crystal, symmetry, case, theory, remark, result, expt.
PbTaS₂, "P6₃/mmc, No. 194", "(0001) biaxial strain, ε = -1.6%", SCAN, doubtful, mean density of states in a window of roughly ±0.2 eV centred on EF 0.357 states/eV per atom, -
PtCoO2, R-3m, -3% uniaxial strain along [11-20], DFT-PBEsol, -, "mean density of states in a window of roughly ±0.2 eV centred on EF 0.215 states/eV per atom; σ (uniaxial, tension positive) -9.438 GPa", -
CaCu5-type Co₅La, "P6/mmm, No. 191", -, LAK, -, mean density of states in a window of roughly ±0.2 eV centred on EF 1.165 states/eV per atom; spin polarization near EF -64.77 %; maximum local spin moment 1.972 μB, "ordered moment 1.6 μB (for Co, 293 K, time-of-flight neutron powder diffraction)"
ordered Mg₀.₅Zn₂.₅Sb₂, "P4̄2m, No. 111", -, DFT-r2SCAN, doubtful, mean density of states in a window of roughly ±0.2 eV centred on EF 0.167 states/eV per atom, -
Mo₂W₂Nb, "Fmmm, No. 69", uniaxial strain ∥ [100]: +2%, SCAN, -, mean density of states in a window of roughly ±0.2 eV centred on EF 0.454 states/eV per atom, -
Cu3Au-type Cu₃Pt, -, -, AM05, -, mean density of states in a window of roughly ±0.2 eV centred on EF 0.450 states/eV per atom, -
Ta₂CN, "P4/nmm, No. 129", "(100) in-plane biaxial strain of +3%, no out-of-plane cell relaxation", DFT-PBE, -, mean density of states in a window of roughly ±0.2 eV centred on EF 0.403 states/eV per atom; energy relative to the unstrained structure 40.54 meV/atom; mean biaxial stress (tension positive) 18.36 GPa, -
PtWSe₄, "P2/m, No. 10", -, r²SCAN+rVV10, -, mean density of states in a window of roughly ±0.2 eV centred on EF 0.479 states/eV per atom, -
VTaN₂, "P3m1, No. 156", "(0001) biaxial strain, ε = -1%", DFT (LDA), -, mean density of states in a window of roughly ±0.2 eV centred on EF 0.416 states/eV per atom; average Fermi velocity 2.479 10⁵ m/s, -
NiRuGeSi, "Pm, No. 6", "(001) in-plane biaxial strain of -3%, no out-of-plane cell relaxation", DFT-PBEsol, doubtful, mean density of states in a window of roughly ±0.2 eV centred on EF 0.286 states/eV per atom, -
Ta3C2Si, P-3m1, -, AM05, -, mean density of states in a window of roughly ±0.2 eV centred on EF 0.450 states/eV per atom, -
Mo₂RuSi₆, "P3̄m1, No. 164", -, DFT-r2SCAN, -, mean density of states in a window of roughly ±0.2 eV centred on EF 0.515 states/eV per atom, -
Re₇W, "Pmmm, No. 47", uniaxial strain ∥ [100]: +3%, DFT-r2SCAN, -, mean density of states in a window of roughly ±0.2 eV centred on EF 0.745 states/eV per atom, -
ReSnS₄, "P2/m, No. 10", at a pressure of 6 GPa, rev-vdW-DF2, "doubtful: the average over energy may be far from the value at the Fermi level itself, and can even change the other way", mean density of states in a window of roughly ±0.2 eV centred on EF 0.566 states/eV per atom, -
BiSbTe₃, "Immm, No. 71", -, PBEsol+D3(BJ), -, mean density of states in a window of roughly ±0.2 eV centred on EF 0.660 states/eV per atom, -
RhCuAs, "P6̄2m, No. 189", -, WC, -, mean density of states in a window of roughly ±0.2 eV centred on EF 0.456 states/eV per atom, -
GaInNSb, "P3m1, No. 156", "(0001) biaxial strain, ε = -2%", DFT (LDA), -, mean density of states in a window of roughly ±0.2 eV centred on EF 0.238 states/eV per atom; mean biaxial stress (tension positive) -2.887 GPa, -
Au₃K₂, "Immm, No. 71", "(001) biaxial strain, ε = +1.2%", r²SCAN+D3(BJ), -, mean density of states in a window of roughly ±0.2 eV centred on EF 0.197 states/eV per atom, -
Sn₂Zn₃Pt₃, "Pm, No. 6", under +3.6% shear between [010] and [100], DFT-PBEsol, -, mean density of states in a window of roughly ±0.2 eV centred on EF 0.323 states/eV per atom; energy relative to the unstrained structure 3.603 meV/atom; τ_shear 1.899 GPa, -
Sn₂AuSb₂, "C2/c, No. 15", -, DFT-PBEsol, -, mean density of states in a window of roughly ±0.2 eV centred on EF 0.411 states/eV per atom, -
B2 nitinol, "Pm3̄m, No. 221", at a pressure of 9 GPa, DFT-r2SCAN, -, mean density of states in a window of roughly ±0.2 eV centred on EF 1.207 states/eV per atom; average Fermi velocity 3.770 10⁵ m/s, -
C40 vanadium disilicide, -, "uniaxial ε_[112̄0] = -2.4%, ε⊥ = 0", DFT-r2SCAN, -, "mean density of states in a window of roughly ±0.2 eV centred on EF 0.546 states/eV per atom; σ (uniaxial, tension positive) -10.59 GPa", -
ordered TiSi₀.₅Ge₀.₅, "C2/m, No. 12", "(001) biaxial strain, ε = -2.4%", r²SCAN+rVV10, -, mean density of states in a window of roughly ±0.2 eV centred on EF 0.465 states/eV per atom; average Fermi velocity 3.604 10⁵ m/s, -
FeCo₂CSn, "P4/mmm, No. 123", "(001) biaxial strain, ε = +0.75%", WC, -, mean density of states in a window of roughly ±0.2 eV centred on EF 0.883 states/eV per atom; spin polarization near EF 4.52 %; maximum local spin moment 0.952 μB, -